Computed values

L10 PtFe (P4/mmm) by LDA (VWN) => magnetic moment 0.00 μ_B/atom; vs experiment: net moment 1.7 μB/atom
double perovskite MoNiBa2O6 by revPBE (remark: not the ground state) => magnetic moment 0.20 μ_B/atom
LaCo2As2 (I4/mmm), +3% biaxial strain in the (001) plane, other dimensions held by DFT-PBEsol => magnetic moment 0.35 μ_B/atom; vs experiment: LaCo2As2 (I4/mmm): net moment 0.176 μB/atom (with 1.98 Co atoms per formula unit, at 10 K, from the magnetisation in a field, on a polycrystal)
Al4NiRh2Mn (Cmmm) by PW91 => magnetic moment 0.11 μ_B/atom